formula; symmetry; case; experimental value; functional; remark; computed band-gap energy [eV]
Li₃Ce₂C₄O₁₂F; No. 194; -; -; HSE06; doubtful; 4.25
cesium tetrabromogallate (CsGaBr₄); No. 62; (100) surface, 6.1 Å thick film; -; HSE12; -; 5.58
Ag₃Zn₃In (0001); No. 176; 7.0 Å thick film; -; HSE06; -; 0.00
Y3LuSi4; Cm; -; -; mBEEF; -; 0.00
Cd₂Zn₂S₃Te; No. 160; -; -; N12-SX; -; 0.63
Hf5Ru4In; P4/mmm; (110) surface, 4.5 Å film; -; HSE06; -; 0.00
BaS3; Aea2; (100) surface, 10.3 Å film; BaS3 (P-421m): band gap = 2.51 eV (nanostructure, diffuse reflectance); TASK; -; 1.99
BaIrNiZn; R3m; (11-20) surface, 8.5 Å film; -; HSE06; -; 0.00
Y₂Cu₆Al; No. 164; -; -; BLYP; -; 0.00
CrPS₃Te; No. 12; -; -; HISS; -; 1.62
LaZnAl; No. 44; -; -; WC; -; 0.00
Hf3ZrIn3; P63/m; -; -; HSE06; -; 0.00